Computed values

nickel monotelluride (NiTe), ultrathin sheet, +3.6% in-plane biaxial strain
functional: PET-OMat-S (machine-learned potential)
E_strain: 13.22 meV/atom
average in-plane stress (tensile positive): 1.732 N/m

Co6ZrSiGe5 (P6mm, hexagonal)
functional: GGA-PBEsol
ρ: 8.478 g cm⁻³
average nearest-neighbour interatomic distance: 2.414 Å
cell parameter a: 4.964 Å
unit-cell parameter c: 7.674 Å
mean distance d_avg of the 20 nearest atoms from the Zr site: 3.005 Å

NbMoTe4, sheet, +0.5% biaxial strain in its plane
functional: r²SCAN
work function Φ: 5.01 eV

Y2HgP2Br2 (R3m, rhombohedral)
functional: TPSS
remark: doubtful: it includes the strain energy of another functional's geometry
enthalpy of formation: -1.13 eV atom⁻¹

ordered In0.5Ga0.5As (P3m1, trigonal)
functional: r²SCAN
remark: doubtful: it includes the strain energy of another functional's geometry
enthalpy of formation: -0.38 eV atom⁻¹

Sc2GaAlN4 (P3m1, trigonal), biaxial ε∥ = -0.8%, (0001) plane
functional: GGA-PBEsol
cell parameter a: 3.290 Å
unit-cell parameter c: 21.21 Å
ρ: 4.052 g cm⁻³
average nearest-neighbour interatomic distance: 1.969 Å
shortest N nearest-neighbour distance: 1.873 Å
longest N–neighbour distance in the first coordination sphere: 2.131 Å

ScBiO2Te (I4mm, tetragonal), biaxial ε∥ = -2%, (110) plane
functional: GGA-PBEsol
cell volume per atom: 17.3 Å^3/atom

Zr10AlIn6Sn (P-31m, trigonal)
functional: SevenNet-l3i5 (machine-learned potential)
bulk modulus: 96 GPa

ordered Hg0.5Zn0.5Se (P3m1, trigonal), -2.4% axial strain in the [1-100] direction
functional: Stillinger-Weber (force field)
cell volume per atom: 25.1 Å^3/atom

Ba2VNbO6 (P4/mmm, tetragonal), +1.5% [001] uniaxial strain, lateral dimensions fixed
functional: MACE-MPA-0 (machine-learned potential)
E_strain: 1.804 meV/atom
tension-positive uniaxial stress: 2.717 GPa

antifluorite diiridium phosphide
functional: optB86b-vdW
enthalpy of formation: -0.35 eV atom⁻¹

Bi7AsSe4 (P3m1, trigonal), applied [1-100]–[0001] shear of +3%
functional: PBE+D3(BJ)
N(E) within ~0.4 eV of EF: 0.389 states/eV per atom
σ_shear: 0.481 GPa

HfTiCl8 (P2)
functional: PBE+D3(BJ)
remark: doubtful
reciprocal of the direction-averaged inverse hole effective mass: 2.013 m₀

boron nitride (BN) (P-6m2, hexagonal)
functional: rVV10
remark: without LO-TO splitting
highest Γ-point phonon frequency: 1325 cm-1
experimental value: BN (hexagonal, P63/mmc): highest zone-centre phonon = 1370 cm⁻¹ (Lorentz oscillator parameters from literature infrared data)

Ba2TiTaO6 (P4/mmm, tetragonal), biaxial ε∥ = +2.4%, (100) plane
functional: GGA-PBE
N(E) within ~0.2 eV of EF: 0.236 states/eV per atom

WVC2 (Pmm2, orthorhombic), applied [001]–[100] shear of +1.2%
functional: SCAN
N(E) within ~0.2 eV of EF: 0.734 states/eV per atom
average Fermi velocity: 2.930 10⁵ m/s